DFT results

InGaAl₂P₂Sb₂ (#3) (-1.2% biaxial strain in the (001) plane) was studied in DFT-PBEsol, where its softest optical mode frequency at q = 0 (negative if unstable) equals 50.29 cm⁻¹. As2S5 (Fdd2) was studied in DFT (LDA), where its bulk elastic modulus equals 16 GPa. Ta₂Pt₂In (#139) was studied in PET-OMAD-S (machine-learned potential), where its Hill-averaged shear modulus GH equals 30.36 GPa, its modulus of elasticity (Hill average) equals 85.68 GPa, its single-crystal elastic constant C11 equals 211.6 GPa, its single-crystal elastic constant C12 equals 165.6 GPa, its single-crystal elastic constant C13 equals 149.4 GPa and its single-crystal elastic constant C33 equals 155.3 GPa. Na₂ZnO₂ (#139) was studied in DFT-PBEsol, where its me* equals 0.48 m₀. Within PET-OMAD-S (machine-learned potential), Sc₅GaN₆ (#47) is found to have a cell volume per atom of 10.9 Å3/atom. Nb₂CuAg₃ (#187) was studied in MACE-MPA-0 (machine-learned potential), where its enthalpy of formation equals 0.25 eV atom⁻¹. SrZn₅ (#191) was studied in optB88-vdW, where its near-Fermi-level density of states (DOS, window half-width ≈ 0.4 eV) equals 0.399 states/eV per atom. CaZrIr₂Al (#119) was studied in DFT-r2SCAN, where its cell volume per atom equals 20.2 Å3/atom. Within DFT-r2SCAN, Y₂CuAgC (#123) is found to have a cell volume per atom of 18.9 Å3/atom. Within DFT-HSE06, NaAgYInI₆ (#146) (+2% biaxial strain in the (0001) plane) (remark: without LO-TO splitting) is found to have a highest phonon wavenumber at q = 0 (without LO–TO splitting) of 153 cm⁻¹. Within PBEsol+D3, Zn2SCl2 (P-3m1) is found to have an enthalpy of formation of -0.98 eV atom⁻¹. Within GW (G0W0 from PBEsol), ScNbO₄ (#12) (+2.4% biaxial strain in the (001) plane, other dimensions held) is found to have a calculated Eg of 5.04 eV. As measured, unstrained ScNbO4 (monoclinic wolframite-type, P2/c) has a band gap of 4.8 eV (powder, UV-vis diffuse reflectance). TaV₂N₃ (#155) was studied in PET-OMat-S (machine-learned potential), where its single-crystal elastic constant C44 equals 204.1 GPa, its Hill-averaged Poisson ratio equals 0.226, its aggregate compressional wave velocity VP equals 8.220 km s⁻¹, its polycrystalline transverse sound velocity equals 4.893 km s⁻¹ and its Debye characteristic temperature from elastic data equals 762.9 K. CsK₂Nb₃O₉ (#156) was studied in DFT-r2SCAN, where its density ρ equals 5.118 g cm⁻³, its nearest-neighbor distance averaged over all atoms equals 2.065 angstrom, its unit-cell edge length a equals 5.782 angstrom, its c equals 7.104 angstrom, its average bond length from K to its 12 closest atoms equals 2.887 angstrom and its average bond length from Cs to its 12 closest atoms equals 2.917 angstrom. Within DFT-PBEsol, Be₃Zn₃S₅Se (#156) (+2% biaxial strain in the (0001) plane, other dimensions held) is found to have a calculated Eg of 2.14 eV. Within DFT (LDA), NiWSe4 (P2/c) is found to have a near-Fermi-level density of states (DOS, window half-width ≈ 0.4 eV) of 0.664 states/eV per atom.